[DFT-PBEsol] L12 Pt₃Ag (Pm3̄m, no. 221), biaxially strained by +2.4% in the (001) plane: atomic volume = 15 A^3/atom; vs lab value: unstrained Pt3Ag (Pm-3m): volume 14.83 Å³/atom (diffraction)
[HISS] rhombohedral ordered CdS₀.₂₅Se₀.₇₅ (R3m, no. 160), biaxially strained by +2% in the (0001) plane: atomic volume = 28 A^3/atom